Crystal	Space group	Case	Method	Result	observed
Ge5S2Se2Te	R3m	-	DFT-HSE06	calculated lowest direct bandgap 0.939 eV	-
Pb4CdS3Se2	I4/mmm	+1.2% uniaxial strain along [001]	evGW0@r²SCAN	calculated lowest direct bandgap 1.118 eV	-
In3AlNAs3	P3m1	+2.4% biaxial strain in (0001), no Poisson relaxation	r²SCANh	calculated lowest direct bandgap 0.234 eV	-
body-centered cubic argon	-	-	HSE06+D3	calculated lowest direct bandgap 10.18 eV; energy relative to hcp 3.36 meV per atom	Ar (Fm-3m): band gap 14.16 eV (limit of the j=3/2 exciton series)
Ba2MgZnAs4	I-4m2	-	TPSSh	calculated lowest direct bandgap 0.485 eV	-
Cd2LuSbO6	C2/m	-	DFT-HSE06	calculated lowest direct bandgap 3.195 eV; median optical transition energy 10.06 eV	-
Cs2Ba2STe2	C2/m	-	CAM-B3LYP	calculated lowest direct bandgap 5.405 eV	-
Y6ScInN8	P2/m	under biaxial strain of -0.5% in the (100) plane	DFT-HSE06	calculated lowest direct bandgap 1.461 eV	-
Pb2SnSiP4	I-4	-	DFT-PBEsol	calculated lowest direct bandgap 0.590 eV	-
PbCdSTe	R3m	-	DFT-HSE06	calculated lowest direct bandgap 1.169 eV	-
Ag2CuPO4	P1	-	DFT-HSE06	calculated lowest direct bandgap 2.202 eV; directionally averaged hole effective mass (harmonic mean) 2.453 m0	-
AlB3As4	R3m	-	DFT-HSE06	calculated lowest direct bandgap 1.638 eV	-
CdSc2SnO6	R3	[0001] axis strained by +1%, remaining dimensions unchanged	DFT-r2SCAN	calculated lowest direct bandgap 3.259 eV	-
SrCaTi4O10	P1	under biaxial strain of -1% in the (100) plane	DFT-HSE06	calculated lowest direct bandgap 4.730 eV; strain energy 1.899 meV per atom; mean in-plane stress (negative in compression) -1.974 GPa	-
thiocyanogen	P212121	-	MN12-SX	calculated lowest direct bandgap 3.960 eV	-
MgCd2Zn3Te6	Cm	-	evGW0@r²SCAN	calculated lowest direct bandgap 2.180 eV	-
3C-carborundum	-	+2% biaxial strain in (111), no Poisson relaxation	DFT-PBEsol	calculated lowest direct bandgap 4.291 eV	unstrained SiC (3C, F-43m): smallest direct gap 6.0 eV (298 K)
Cs2HfI3Cl3	Fmm2	-	DFT-r2SCAN	calculated lowest direct bandgap 2.701 eV	-
Cs2LiNF6	Fm-3m	-	QSGW	calculated lowest direct bandgap 6.388 eV	-
zinc-blende SiGe	F-43m	-3.6% uniaxial strain along [001]	PBEsol0	calculated lowest direct bandgap 3.268 eV	-
BaSrO4	C2/m	at 4 GPa	evGW@r²SCAN	calculated lowest direct bandgap 5.413 eV; median optical transition energy 12.99 eV	-
Ca6MoWO12	R-3	-	DFT-HSE06	calculated lowest direct bandgap 4.165 eV	-
LiRa2ReO6	Fm-3m	-	DFT-HSE06	calculated lowest direct bandgap 3.236 eV	-
RbLiCuAs	P21/m	under biaxial strain of +2% in the (001) plane	TASK	calculated lowest direct bandgap 1.322 eV	-